Computed values

At the B3LYP level, Y3Fe5O12 (space group Ia-3d, No. 230) shows a lattice constant a of 12.469 Å. Experimentally, it has a = 12.356 Å (diffraction). According to r2SCAN+D3, CaBi2 (space group Cmcm, No. 63) has a lattice constant a of 4.723 Å, a lattice constant b of 17.155 Å and a lattice constant c of 4.496 Å. As measured, it has a = 4.696, b = 17.081, c = 4.611 Å (orthorhombic ZrSi2 type, 300 K, powder XRD, on the paper's own axes).